First-principles data

| compound | functional | mass per unit volume [g/cm3] | average distance from each atom to its closest neighbor [angstrom] | a-axis lattice constant [angstrom] | unit-cell edge length b [angstrom] | cell parameter along the c axis [angstrom] | mean interatomic distance between bromine and its 2 nearest neighbouring atoms [angstrom] | observed |
|---|---|---|---|---|---|---|---|---|
| alpha-BeBr₂ | r2SCAN+D3(BJ) | 3.539 | 2.189 | 5.512 | 10.40 | 5.526 | 2.189 | density 3.465 g/cm³ (orthorhombic, 298 K), a = 5.569, b = 10.405, c = 5.543 Å (diffraction, on the paper's own axes) |